[DFT (r2SCAN)] KSi2O3N [P21, monoclinic]: calculated VBM–CBM gap = 5.02 eV
[r2SCAN+rVV10] Mn2O3 [Fdd2]: max. atomic moment = 3.19 Bohr magnetons, magnetization = 0.00 T, energetic preference for ferromagnetism over the lowest-lying alternative ordering = -20 meV per magnetic atom [experimental value: Mn2O3 (Pbca): ordered moment = 3.3 μB (for Mn, 2 K, neutron powder diffraction)]